We ran DFT (r2SCAN) on ScFe₆Ge₆ [P6/mmm] (FM state) and found that its DOS near EF (about ±0.4 eV) is 0.471 states/eV per atom, its spin polarization around the Fermi energy is -14.37 % and its maximum spin magnetic moment on a single atom is 2.440 μB. In experiments on ScFe6Ge6 (P6/mmm), the ordered moment is 1.52 μB (for Fe, 2 K, powder neutron diffraction).
We ran PBE+D3 on rock-salt InN [Fm3̄m] (orthorhombic Pmmn starting cell) and found that its DOS near EF (about ±0.4 eV) is 0.043 states/eV per atom.
We ran DFT (PBE) on Fe₂PtPd [Pmm2] and found that its DOS near EF (about ±0.4 eV) is 0.799 states/eV per atom, its spin polarization around the Fermi energy is -46.07 % and its maximum spin magnetic moment on a single atom is 2.953 μB.
We ran DFT (PBEsol) on TiTaNbN₃ [Pmm2] (+1% strain applied along the [001] axis) and found that its DOS near EF (about ±0.4 eV) is 0.432 states/eV per atom, its E_strain is 1.342 meV atom⁻¹ and its uniaxial stress (tension positive) is 4.667 GPa.
We ran DFT-LDA on FeGeSi [Fmmm] ((001) in-plane biaxial strain of +3%) and found that its DOS near EF (about ±0.4 eV) is 0.483 states/eV per atom and its maximum spin magnetic moment on a single atom is 1.312 μB.
When Ti3P-type Ta₃Si is calculated with r2SCAN+SOC, the DOS near EF (about ±0.4 eV) is 0.545 states/eV per atom.
We ran DFT (PBEsol) on LuPtBi [P42/mmc] and found that its DOS near EF (about ±0.4 eV) is 0.471 states/eV per atom and its relative energy E_rel (reference: F4̄3m ordering) is 301.7 meV atom⁻¹.
When VPtS₂Se₂ [P3̄m1] ((0001) in-plane biaxial strain of -0.8%) is calculated with vdW-DF-cx, the DOS near EF (about ±0.4 eV) is 0.457 states/eV per atom, the spin polarization around the Fermi energy is 63.99 % and the maximum spin magnetic moment on a single atom is 1.230 μB.
When Mg₁₄SiSb [Amm2] is calculated with DFT (r2SCAN), the DOS near EF (about ±0.4 eV) is 0.387 states/eV per atom.
We ran DFT-LDA on ZrV3Si8 [C222] and found that its DOS near EF (about ±0.4 eV) is 0.425 states/eV per atom.
When Pt₂CoPdSi₈ [R3̄m] is calculated with DFT (r2SCAN), the DOS near EF (about ±0.4 eV) is 0.182 states/eV per atom.
We ran revPBE on Ta₅MoC₃N₃ [P3m1] (-1% strain applied along the [112̄0] axis) and found that its DOS near EF (about ±0.4 eV) is 0.342 states/eV per atom.